Computed values

When the (110) surface of CoNiCu in I4mm (7.1 Å film) is calculated with r2SCAN meta-GGA (remark: doubtful: it includes the strain energy of another functional's geometry), the surface formation energy is 2.2 J/m^2.
In experiments on GeSe (Pnma), the electron affinity is 4.27 eV (ionisation energy less the band gap). We ran DFT-LDA on a 2D sheet of α-germanium selenide (thickness of 2 layers) and found that its E_vac − E_CBM is 3.8 eV.
When a sheet of AlSb in R-3m (2 layers) is calculated with PBE+D3(BJ), the mean nearest-neighbour distance is 2.795 Å, the thickness t measured between outermost atomic centres is 15.40 Å and the average interlayer distance d is 9.238 Å.
When a 2D sheet of TiHfSSe3 in Pm (thickness of 2 layers) is calculated with PBE+D3(BJ), the calculated band-gap energy is 0.0 eV.
Experimentally, ZrO2 (phase not stated) has a mean surface energy of 0.6 J/m². We ran SCAN on the (001) face of anatase-type zirconia in I41/amd (13.5-Å-thick slab) (remark: doubtful: it includes the strain energy of another functional's geometry) and found that its surface formation energy is 1.3 J/m^2.
When a Pt-on-Fe substitution in NiFe2 in I4/mmm (-2% biaxial strain in the (001) plane, 1/18 doping) is calculated with PET-OMat-S (machine-learned potential), the energy of substitution is -0.2 eV.
We ran DFT (PBE) on NiPt2Co in Pmmm and found that its lattice constant a is 2.703 Å, its length of lattice vector b is 3.673 Å, its lattice parameter c is 5.411 Å, its volumetric mass density is 15.70 g/cm3, its mean nearest-neighbour distance is 2.651 Å and its shortest interatomic contact is 2.650 Å.
We ran MEAM (force field) on Ni4Pt3 in C2/m (remark: without LO-TO splitting) and found that its highest-frequency Γ mode without LO–TO splitting is 245 cm^-1.
When BiNa6SbO8 in P2 is calculated with MACE-MPA-0 (machine-learned potential), the formation energy from the elements is -1.7 eV per atom.
We ran DFT (PBEsol) on a 2D sheet of InSe (indium monoselenide) and found that its E_vac − E_CBM is 4.4 eV.
We ran SevenNet-0 (machine-learned potential) on a F-on-O substitution (next to 3 Cd and 1 Zn) in ZnCdO2 in R3m (1 of 14 replaced) and found that its energy of substitution is -1.0 eV.
We ran vdW-DF2 on TiSiO4 (titanium orthosilicate) in I41md and found that its conduction-band effective mass is 2.05 m₀.
When the (010) face of CdMgSe2 in Pmn21 (8.5-Å-thick slab) is calculated with HSE06@PBE, the calculated lowest direct bandgap is 2.984 eV.
When the (100) face of Mo6Ti in C2/m (8.9-Å-thick slab) is calculated with r2SCAN meta-GGA, the E_vac − E_F is 4.0 eV.
When InAs (wurtzite, P63mc) is measured, the band gap is 0.44 eV (nanostructure, 300 K, polarized photocurrent spectroscopy). When a neutral As antisite on the In site in wurtzite indium arsenide (-3% biaxial strain in the (0001) plane, 36-atom supercell) is calculated with B3LYP (remark: doubtful: the step to a band edge, which was taken from another method's bands, may not hold here), the calculated widest band gap in the vicinity of the Fermi level is 1.261 eV and the calculated E_gap (HOMO-LUMO) is 1.261 eV.
When the (001) surface of ScBN2 in C2/m (4.9 Å film) is calculated with DFT (PBEsol) (remark: doubtful: it includes the strain energy of another functional's geometry), the surface formation energy is 0.6 J/m^2.
When the (111) surface of L12 TiZn3 in Pm-3m (8.9 Å film) is calculated with DFT (PBEsol), the E_vac − E_F is 4.1 eV.
When MoSeTe in P21/m is calculated with DFT-LDA (remark: doubtful: it includes the strain energy of another functional's geometry), the formation energy from the elements is -0.4 eV per atom.
When a C-on-N substitution in Ge3N4 (germanium nitride) in I-43d (1 of 16 replaced) is calculated with PBE+D3(BJ), the total magnetic moment per cell is 1 μ_B and the maximum atom-resolved spin moment is 0.366 μ_B.
In experiments on MoS2 (P63/mmc), the electron affinity is 4 eV. We ran r2SCAN+D3(BJ) on a 2D sheet of 3R-molybdenum disulfide (1 monolayer) and found that its E_vac − E_CBM is 4.3 eV.
When the (11-20) face of Cu3Co in R-3m (6.2-Å-thick slab) is calculated with DFT (PBEsol), the E_vac − E_F is 4.6 eV.
We ran SCAN on Zr substituting for Hf in rock-salt HfC in Fm-3m (1 in 16) (remark: doubtful) and found that its DOS within ~0.4 eV of E_F is 0.125 states/eV per atom.
Measurements on GaSe (P63mc) find a band gap of 2.3 eV (film, 3 layers, 77 K, scanning tunnelling spectroscopy). We ran GLLB-SC on a sheet of δ-GaSe in P63mc (4 layers) and found that its calculated band-gap energy is 2.1 eV.
When a C-on-N substitution (site 2 of 4) in Al4ScYN6 in Cm (1 of 18 replaced) is calculated with DFT (PBE) (remark: doubtful: it includes the strain energy of another functional's geometry), the energy of substitution is 4.3 eV.